When indium aluminum nitride (InAlN₂) in I4̄2d is calculated with PET-MAD-S 1.6 (machine-learned potential), the volume is 12.7 Å³/atom. When a (001) thin film of strontium hydride (SrH₂) (approximately 14 Å thick, with Cl on the outermost H sites) is calculated with DFT (PBEsol), the electron affinity is 2.48 eV. When a (112̄0)-oriented surface of lanthanum tungsten oxide (La₂WO₆) in R3̄ (9.6 Å thick) is calculated with HSE06@PBE, the ionization energy is 6.99 eV. When the (110) surface of B20 PtAl in P213 (10.4 Å film) is calculated with DFT (PBEsol), the density of states within about 0.2 eV of the Fermi level is 0.366 states/eV per atom. When Al2PAs in R3m is calculated with PET-OMat-S (machine-learned potential), the elastic constant C44 is 37.81 GPa, the Poisson's ratio (Hill average) is 0.257, the Vickers hardness (empirical estimate) is 6.449 GPa, the longitudinal speed of sound in a polycrystal is 6.605 km/s, the transverse speed of sound in a polycrystal is 3.777 km/s and the elastic Debye temperature is 444.8 K. As measured, GaSe (phase not stated) has an electron mass of 0.5 m_e (in the basal plane, indirect-gap conduction band minimum). When GaSe in C2/m is calculated with r2SCAN meta-GGA, the mean electron mass is 0.30 m_e. We ran r2SCAN meta-GGA on GeSnSi2O8 in P2/m and found that its bulk modulus is 271 GPa. Experiment gives Bi2Se3 (R-3m) a band gap of 0.35 eV (rhombohedral alpha). When rhombohedral bismuth(III) selenide is calculated with r2SCAN meta-GGA, the theoretical band gap is 0.60 eV. In the lab, SiO2 (amorphous) shows an electron affinity of 0.9 eV (298 K). When a (100)-oriented surface of stishovite (silicon dioxide) in P4₂/mnm (4.2 Å thick) is calculated with PBE0@PBE, the electron affinity is 3.40 eV. When Li₈Se₃SO₁₆ in P1 is calculated with SevenNet-0 (machine-learned potential), the transverse speed of sound in a polycrystal is 2.443 km/s and the elastic Debye temperature is 342.8 K. When the point defect Mn_Fe in Heusler Co₂FeSi (1 in every 8 substituted) is calculated with PET-OMat-S (machine-learned potential), the substitution energy is -0.38 eV. We ran r2SCAN+rVV10 on the neutral point defect V_Co (next to 8 Co and 4 Nb) in Ta-Nb-Co compound TaNbCo₆ in P4/mmm (32-atom supercell) and found that its density of states within about 0.4 eV of the Fermi level is 0.931 states/eV per atom.